DFT results

Mg2Pd2Ga [Immm] was studied in PET-OMat-S (machine-learned potential), where its volume equals 17.9 Å3/atom.

Within HSE06, the Nb-Co-Cu compound Nb2CoCu [I4/mmm] (ε_[110] = -1.5%, uniaxial) is found to have a volume of 14.3 Å3/atom.

the Ti-Nb-Ru compound Ti2Nb3Ru5 [P4/mmm] was studied in HISS, where its volume equals 14.9 Å3/atom.

Within r²SCAN, the La-Au-Cu-Ga compound LaAuCuGa2 [P4/nmm] (biaxially strained by +0.5% in the (001) plane) is found to have a calculated E_gap of 0.00 eV.

FeN3O3Br [P63mc] was studied in rVV10 (remark: doubtful), where its harmonic mean of the directional hole effective masses equals 4.049 m₀.

the cobalt titanium selenide CoTi2Se4 [C2/m] was studied in BEEF-vdW (remark: doubtful), where its volume equals 19.1 Å3/atom.

the Rb-K-Ca-Pb compound Rb3KCa2Pb2 [Pm] (biaxially strained by +1.5% in the (100) plane) was studied in PET-MAD-S 1.6 (machine-learned potential), where its volume equals 53.2 Å3/atom.

In experiments on ZnS (phase not stated), the electron mass is 0.28 m_e (300 K). Within PBEsol, 10H-ZnS [P63mc] is found to have a CBM effective mass of 0.17 m₀.

Within r²SCAN, Co2NiGa [P4/mmm] (spins parallel) is found to have a volume of 11.4 Å3/atom.

Within LAK, C10H4F3NO2S [P21/c] (at 4 GPa) (remark: doubtful) is found to have a harmonic mean of the directional hole effective masses of 4.079 m₀.

Within r2SCAN-L, the strontium molybdenum silver oxide Sr2MoAgO6 [C2/m] is found to have a calculated E_gap of 0.00 eV.

Experiment gives unstrained Fe2CoGe (F-43m) a saturation moment per atom of 1.25 μB (polycrystal, 5 K, SQUID magnetometry at 5 T). the iron cobalt germanide Fe2CoGe [F-43m] (ε_[001] = -1%, uniaxial) was studied in r²SCAN, where its net magnetic moment μ equals 1.45 Bohr magnetons per atom.